DFT results

- Cu2CrScO4 (No. 12): mBEEF max. atomic spin moment ms 2.935 Bohr magnetons
- Ti2AlSn (No. 119): r2SCAN DOS near EF (about ±0.2 eV) 0.612 states/eV per atom, mean magnitude of the group velocity on the Fermi surface 3.600 10⁵ m/s, unscreened plasma energy averaged over polarisation directions 3.679 eV, free-carrier plasma energy in the ab plane 3.730 eV, Drude plasma frequency for light polarized along c 3.574 eV, direction-averaged ρλ 14.74 10⁻¹⁶ Ω m²
- Ca6SeTe3S2 (No. 5): PBEsol longitudinal wave velocity of the polycrystalline aggregate 4.758 km/s, polycrystalline shear wave velocity 2.808 km/s, Debye temperature from elastic wave velocities 308.0 K
- MgYScPd2 (No. 119): SevenNet-0 (machine-learned potential) c11 76.26 GPa, c12 77.68 GPa, c13 71.48 GPa, c33 134.6 GPa, c44 16.38 GPa
- IrB (No. 194): AM05 calculated band gap Eg 0.00 eV
- SrPtSi3 (No. 107), under 5 GPa: r2SCAN cell volume per atom 17.7 Å3/atom
- HfPdAgGa (No. 216): LDA (remark: doubtful: it includes the strain energy of another functional's geometry) E_form -0.44 eV/atom
- Nb2SnS2Se4 (No. 156): r2SCAN+D3(BJ) calculated band gap Eg 0.00 eV
- SrZn2P2 (P-3m1), at 3 GPa: PBEsol (remark: without LO-TO splitting) maximum zone-center phonon frequency (no LO-TO splitting) 312 cm-1; vs observed: SrZn2P2 (P-3m1): highest zone-centre phonon = 313 cm⁻¹ (film, Raman)
- LiH3O2 (C2/m): rVV10 cell volume per atom 7.6 Å3/atom; vs observed: volume = 7.59 Å³/atom (diffraction)
- PbTe3 (No. 123): HSE06 calculated band gap Eg 0.00 eV
- orthorhombic SrCuO2, under 2.5 GPa: optB88-vdW cell volume per atom 14.4 Å3/atom
- zinc-blende CuO, ε_[110] = -1.2%, uniaxial: r2SCAN min. optical phonon freq. at Γ (imag. as negative) 319.3 cm-1
- MgWPd6 (No. 123): PET-OMAD-S (machine-learned potential) c44 101.0 GPa, Poisson's ratio (Voigt–Reuss–Hill average) 0.299, longitudinal wave velocity of the polycrystalline aggregate 4.941 km/s, polycrystalline shear wave velocity 2.646 km/s, Debye temperature from elastic wave velocities 358.8 K
- wurtzite AlSb: PET-MAD-S 1.6 (machine-learned potential) lattice thermal conductivity (κxx + κyy + κzz)/3 at 300 K 48.66 W/m-K, κL (⊥ c, 300 K) 48.40 W/m-K, c-axis lattice thermal conductivity at 300 K 49.18 W/m-K, directionally averaged lattice thermal conductivity at 300 K without isotope scattering 50.64 W/m-K; vs observed: AlSb (F-43m): thermal conductivity = 60 W/(m K) (298 K, undoped); AlSb (sphalerite, F-43m): thermal conductivity = 60 W/(m K) (300 K); AlSb (zincblende, F-43m): thermal conductivity = 0.56 W/(cm K), or 56 W/(m K) (300 K)
- PtB (No. 63), in the NiB lattice: r2SCAN+rVV10 DOS near EF (about ±0.2 eV) 0.162 states/eV per atom, mean magnitude of the group velocity on the Fermi surface 9.394 10⁵ m/s